How well do first-principles methods describe C5H3ClCuNS (P21/c)?

Volume: calculated: r2SCAN+rVV10 11.79 Å³/atom | lab: 12.50 Å³/atom (293 K, diffraction)